With PET-OMAD-S (machine-learned potential), we obtain for zincblende gallium arsenide a volume of 22.7 Å³ per atom. Measurements on it find a volume of 22.59 Å³/atom (diffraction).